{"formula": "hexagonal AuAgCs6O2", "sg": "P-6m2, No. 187", "xc": "r2SCAN+D4", "ΔEf [eV atom⁻¹]": -0.76}
{"formula": "rhombohedral SnLa2Te", "sg": "R-3m, No. 166", "xc": "PET-OMat-S (machine-learned potential)", "Voigt–Reuss–Hill shear modulus [GPa]": 21.86, "Young's modulus (Voigt–Reuss–Hill average) [GPa]": 56.49, "second-order elastic constant C11 [GPa]": 73.05, "second-order elastic constant C12 [GPa]": 26.01, "second-order elastic constant C13 [GPa]": 37.30, "second-order elastic constant C33 [GPa]": 59.95}
{"formula": "triclinic In2YCsBr5Cl", "sg": "P1, No. 1", "xc": "DFT-PBEsol", "B0 [GPa]": 13}
{"formula": "orthorhombic Nb2TaN3", "sg": "Imm2, No. 44", "xc": "DFT-PBEsol", "softest optical mode frequency at q = 0 (negative if unstable) [cm^-1]": 94.25}
{"formula": "monoclinic ordered PtS0.5Se1.5", "sg": "Cm, No. 8", "case": "at 6 GPa", "xc": "HSE06+D3(BJ)", "mean density of states in a window of roughly ±0.2 eV centred on EF [states/eV per atom]": 0.093}
{"formula": "monoclinic PbSi3C3Sn", "sg": "Pm, No. 6", "case": "under biaxial strain of -2% in the (001) plane", "xc": "DFT-r2SCAN", "lattice parameter along the a axis [angstrom]": 6.044, "unit-cell edge length b [angstrom]": 3.158, "unit cell dimension c [angstrom]": 6.525, "calculated density [g/cm³]": 5.951, "⟨dNN⟩ [angstrom]": 1.974, "minimum distance from Sn to its nearest neighbors [angstrom]": 2.224}
{"formula": "VNb3C2N2", "sg": "P3m1", "xc": "DFT-HSE06", "mean density of states in a window of roughly ±0.2 eV centred on EF [states/eV per atom]": 0.439}
{"formula": "Ba2SrSc", "sg": "P4mm", "xc": "PET-MAD-S 1.6 (machine-learned potential)", "ΔEf [eV atom⁻¹]": 0.26}
{"formula": "orthorhombic Zn3CuAgLu", "sg": "Amm2, No. 38", "xc": "DFT-HSE06", "mean density of states in a window of roughly ±0.4 eV centred on EF [states/eV per atom]": 0.354}
{"formula": "HgZn2SeTe2", "sg": "Imm2", "case": "+0.5% uniaxial strain along [010]", "xc": "DFT-PBEsol", "average volume per atom [Å³ per atom]": 28.1}
{"formula": "Pt2InF8", "sg": "C2/m", "case": "+2% biaxial strain in the (010) plane", "xc": "PET-OMat-S (machine-learned potential)", "E(ε) − E(0) [meV/atom]": 3.459, "average in-plane stress (σxx + σyy)/2 (tensile > 0) [GPa]": 1.632}
{"formula": "CsTlO2", "sg": "R-3m", "xc": "r2SCAN+D3(BJ)-ATM", "average volume per atom [Å³ per atom]": 18.2}
{"formula": "orthorhombic Ti2PbMgO6", "sg": "Pmm2, No. 25", "xc": "DFT (LDA)", "computed band-gap energy [eV]": 2.55}
{"formula": "trigonal WSnSe2Te2", "sg": "P3m1, No. 156", "xc": "SCAN", "mean density of states in a window of roughly ±0.2 eV centred on EF [states/eV per atom]": 0.260}
{"formula": "orthorhombic Co5Ta3", "sg": "Cmmm, No. 65", "xc": "SevenNet-0 (machine-learned potential)", "remark": "doubtful: it relaxed to a cell whose proportions differ from the given one's by over 8%", "B0 [GPa]": 205}
{"formula": "orthorhombic LaSbO4", "sg": "Cmmm, No. 65", "xc": "DFT-PBEsol", "softest optical mode frequency at q = 0 (negative if unstable) [cm^-1]": 72.95}
{"formula": "TaRuAs", "sg": "F-43m", "case": "-1.5% biaxial strain in the (111) plane", "xc": "DFT-HSE06", "computed band-gap energy [eV]": 1.28}
{"formula": "monoclinic In2Sc2YN5", "sg": "Cm, No. 8", "case": "under biaxial strain of +4.5% in the (001) plane", "xc": "DD-PBE0", "computed band-gap energy [eV]": 2.14}
{"formula": "tetragonal PtNb4", "sg": "I4/m, No. 87", "xc": "HSE12s", "average volume per atom [Å³ per atom]": 17.2}
{"formula": "tetragonal MnCuAs", "sg": "P4/nmm, No. 129", "case": "under biaxial strain of -3% in the (001) plane, other dimensions fixed", "xc": "DFT-PBEsol", "remark": "not the ground state", "mean density of states in a window of roughly ±0.2 eV centred on EF [states/eV per atom]": 0.690, "spin polarization near EF [%]": -13.87, "largest local magnetic moment (spin contribution) [Bohr magnetons]": 2.244, "E(ε) − E(0) [meV/atom]": 16.93, "average in-plane stress (σxx + σyy)/2 (tensile > 0) [GPa]": -6.768, "measured": "MnCuAs (tetragonal Cu2Sb type, P4/nmm): ordered moment 3.6 μB (film, for Mn, 300 K, neutron diffraction)"}
{"formula": "tetragonal CuAuLa2", "sg": "P4/mmm, No. 123", "xc": "PET-OMat-S (machine-learned potential)", "softest optical mode frequency at q = 0 (negative if unstable) [cm^-1]": 50.11}
{"formula": "rhombohedral ordered LiMg0.5Zn0.5N", "sg": "R3m, No. 160", "case": "shear strain of +4.5% between the [11-20] and [1-100] directions", "xc": "PBEsol+U", "computed direct gap Eg,dir [eV]": 1.421}
{"formula": "tetragonal ordered InP0.25As0.5Sb0.25", "sg": "P-4m2, No. 115", "xc": "HISS", "computed direct gap Eg,dir [eV]": 0.754, "reciprocal of the direction-averaged inverse hole effective mass [m_0]": 0.116}
{"formula": "cubic RhPS", "sg": "P213, No. 198", "xc": "DFT-r2SCAN", "ΔEf [eV atom⁻¹]": -0.87}
{"formula": "Sc4TiC4", "sg": "I4/m", "xc": "DFT-r2SCAN", "ΔEf [eV atom⁻¹]": -0.60}
{"formula": "orthorhombic GaAlBaSe4", "sg": "Ama2, No. 40", "xc": "LC-ωPBE", "remark": "doubtful: it includes the strain energy of another functional's geometry", "energy of mixing ΔE_mix (reference states: BaGa2Se4 and BaAl2Se4, both in space group Cccm) [meV/atom]": 0.787}
{"formula": "orthorhombic Pt5Mn", "sg": "Cmmm, No. 65", "xc": "HSEsol", "average volume per atom [Å³ per atom]": 14.7}
{"formula": "Heusler Fe2MnSi", "xc": "r2SCAN+SOC", "mean density of states in a window of roughly ±0.2 eV centred on EF [states/eV per atom]": 0.914, "largest local magnetic moment (spin contribution) [Bohr magnetons]": 2.885, "largest absolute orbital contribution to an atom's magnetic moment [Bohr magnetons]": 0.021}
{"formula": "orthorhombic Ta2O5", "sg": "Cmmm, No. 65", "case": "shear strain of +5.4% between the [100] and [010] directions", "xc": "DFT-PBEsol", "remark": "doubtful", "lattice thermal conductivity (κxx + κyy + κzz)/3 at 300 K [W/(m K)]": 11.26, "κl,avg (300 K, no isotope scattering) [W/(m K)]": 11.27, "measured": "Ta2O5 (phase not stated): thermal conductivity 0.12 W/(m K) (cross-plane, 0.5-2.0 um sputtered film on silicon)"}
{"formula": "tetragonal HfS2", "sg": "I4/m, No. 87", "xc": "DFT-r2SCAN", "calculated density [g/cm³]": 5.103, "⟨dNN⟩ [angstrom]": 2.521, "lattice parameter along the a axis [angstrom]": 13.11, "unit cell dimension c [angstrom]": 3.677, "⟨d⟩ from the Hf site to its 6 NNs [angstrom]": 2.540, "measured": "HfS2 (hexagonal, P-3m1): density 6 g/cm³"}
{"formula": "hexagonal InSr3PO3", "sg": "P63/mmc, No. 194", "xc": "optB86b-vdW", "remark": "doubtful: it includes the strain energy of another functional's geometry", "ΔEf [eV atom⁻¹]": -1.76}
{"formula": "orthorhombic Pt2RuIrO8", "sg": "Immm, No. 71", "xc": "r2SCAN-L", "remark": "doubtful: the cell and its end members may not have kept one structure", "energy of mixing ΔE_mix (reference states: RuPtO4 and IrPtO4, both in space group Cmmm) [meV/atom]": -6.367}